DFT results

monoclinic ordered InP0.375As0.625 in Pm, No. 6 (Pm order with 33% unlike pairs) was studied in DFT (r2SCAN), where its formation enthalpy equals -0.38 eV/atom.
Within DFT (PBEsol), rhombohedral Ti2RuFeO6 in R3, No. 146 is found to have a calculated minimum direct band gap of 0.599 eV.
RbSr3AsSe2 in P4/mmm was studied in PET-OMat-S (machine-learned potential), where its bulk modulus K equals 28 GPa.
Within DFT (PBEsol), FeGa2Te4 in P-42m (at 3 GPa) is found to have a magnetic moment per atom of 0.00 μB per atom.
HfCl4 in P2/c was studied in DFT (LDA), where its calculated minimum direct band gap equals 3.808 eV.
Within DFT (r2SCAN), tetragonal Ti2TaMoAl12 in P4/mmm, No. 123 (+4.5% shear strain between [110] and [001]) is found to have a density of states N(E) averaged over approximately E_F ± 0.4 eV of 0.286 states/eV per atom, a total energy per atom referenced to zero strain of 11.13 meV per atom and a shear component of the stress tensor of 5.117 GPa.
Ta3VSe10 in Amm2 (at 0.5 GPa) was studied in DFT (r2SCAN), where its calculated band gap equals 0.39 eV.
Zr3SiGe2O12 in P2 was studied in DFT (PBE) (remark: doubtful), where its hole effective mass m_h* harmonically averaged over directions equals 3.258 m_e.
cubic Sr2HfSnO6 in Fm-3m, No. 225 (on the lattice of Sr2HfGeO6) was studied in DFT (PBEsol) (remark: doubtful), where its hole effective mass m_h* harmonically averaged over directions equals 1.105 m_e.
Within DFT (LDA), tetragonal BaNi2As2 in I4/mmm, No. 139 (+0.75% biaxial strain in the (001) plane) is found to have a D(E_F) of 0.732 states/eV per atom, a total energy per atom referenced to zero strain of 0.808 meV per atom and an avg. in-plane stress (+ = tension) of 0.865 GPa.
tetragonal BaPd2Sb2 in P4/mmm, No. 123 (+2% biaxial strain in the (001) plane, other dimensions held) was studied in DFT (r2SCAN), where its lowest optical phonon frequency at Γ (imaginary shown as negative) equals 41.99 cm-1.
Within r²SCAN+D3(BJ), monoclinic CuAlCl2Br2 in Cm, No. 8 is found to have a calculated minimum direct band gap of 2.022 eV. In the lab, CuAlCl2Br2 (alloy, P-42c) shows an optical gap of 4.39 eV (diffuse reflectance onset).